First-principles data

r2SCAN gives Hf₃TiN₄ (Pm3̄m) (-1% isotropic strain within the (111) plane) a volume of 11.0 Å^3/atom.
r2SCAN predicts that cubic SrF2 (Fm-3m) has a volume of 16.2 Å^3/atom. As measured, SrF2 (Fm-3m) has a volume of 16.26 Å³/atom (diffraction).
PBE predicts that CsGeI₂Br (Pmmm) (uniaxial [100] strain of +2%) has a maximum distance from Br to its first-shell neighbors of 2.760 Å and an average transverse strain of -0.336 %.
PET-MAD-S 1.6 (machine-learned potential) predicts that HfTi₃Si₄ (Pmn2₁) (-0.5% isotropic strain within the (001) plane) has a strain energy of 0.730 meV atom⁻¹ and an average in-plane normal stress (+ tensile, − compressive) of -1.539 GPa.
PBE gives cobalt (Fm3̄m) (+1.5% [111] uniaxial strain, lateral dimensions fixed) a density of electronic states g(E) within roughly 0.2 eV on either side of the Fermi level of 1.187 states/eV per atom, an average vF of 3.696 10⁵ m/s, a spin polarisation of the electronic states near the Fermi level of -74.01 %, a largest local magnetic moment (spin contribution) of 1.745 Bohr magnetons, a strain energy of 3.191 meV atom⁻¹ and a uniaxial stress (tension positive) of 5.977 GPa. When Co (cubic close-packed (fcc), nanocrystalline, Fm-3m) is measured, the ordered moment is 1.8 μB (film, 21.6 nm, for Co, 300 K, SQUID magnetometry).
HSE03 gives VAsF (Cmmm) a largest local magnetic moment (spin contribution) of 1.982 Bohr magnetons.
MACE-MPA-0 (machine-learned potential) predicts that NiCuAl₂ (P4/mmm) (+1% isotropic strain within the (100) plane) has a frequency of the lowest Γ-point optical mode (negative values denote imaginary frequencies) of 129.1 cm-1.
r2SCAN gives NbW₂Mo (Pm) (uniaxial [100] strain of +1.5%) a maximum distance from Mo to its first-shell neighbors of 2.805 Å and an average transverse strain of -0.511 %.